GaHfIr<sub>2</sub> in I4/mmm ((001) in-plane biaxial strain of -2.4%) was studied in PET-OMat-S (machine-learned potential), where its volume equals 15.5 Å³ per atom.

AgH<sub>6</sub>KRbRh in P3m1 was studied in PBEsol, where its volume equals 15.4 Å³ per atom.

CuLuS<sub>3</sub>Sn in P2<sub>1</sub>/m was studied in SevenNet-l3i5 (machine-learned potential) (remark: without LO-TO splitting), where its highest zone-center phonon equals 289 cm⁻¹.

VRuO4 in Cmmm was studied in PBEsol, where its formation energy equals -1.76 eV per atom.

CuPd<sub>2</sub>Sn in I4/mmm ((010) in-plane biaxial strain of -4.5%) was studied in HSE06, where its density of states within about 0.2 eV of the Fermi level equals 0.252 states/eV per atom, its mean Fermi velocity equals 11.84 10⁵ m/s and its mean in-plane stress, positive in tension equals -4.769 GPa.

Cr<sub>2</sub>NiO<sub>6</sub>Sn in R3 was studied in MACE-MPA-0 (machine-learned potential), where its shear modulus (Hill average) equals 89.05 GPa, its Young's modulus (Hill average) equals 231.6 GPa, its elastic constant C11 equals 323.3 GPa, its elastic constant C12 equals 149.7 GPa, its elastic constant C13 equals 135.3 GPa and its elastic constant C33 equals 263.2 GPa.

Within PET-OMat-S (machine-learned potential), LaPtNiSi in R3m is found to have a formation energy of -0.85 eV per atom.

CGeSiSn in Cc (under 5 GPa) was studied in HSE06, where its longest distance from Si to its first shell of neighbours equals 1.898 Å and its change in volume equals -3.992 %.

Within PBEsol+D3(BJ)-ATM, CsAgMgTe2 in I-4m2 (+3% uniaxial strain along [100], other dimensions held) is found to have a lowest optical phonon at the zone centre (negative if imaginary) of 47.48 cm⁻¹, a mean electronic relative permittivity of 6.544 and a long-wavelength refractive index (mean over directions) of 2.558.

Within r2SCAN, W in Pm-3n is found to have a volume of 16.1 Å³ per atom. Experiment gives it a volume of 16.42 Å³/atom (diffraction).

TaW<sub>3</sub> in P4/mmm was studied in PET-OMAD-S (machine-learned potential), where its shear modulus (Hill average) equals 99.87 GPa, its Young's modulus (Hill average) equals 266.3 GPa, its elastic constant C11 equals 398.3 GPa, its elastic constant C12 equals 197.6 GPa, its elastic constant C13 equals 200.8 GPa and its elastic constant C33 equals 398.9 GPa.

CdSe<sub>3</sub>Zn<sub>2</sub> in Imm2 (under 4 GPa) was studied in PBEsol, where its lowest optical phonon at the zone centre (negative if imaginary) equals 42.27 cm⁻¹.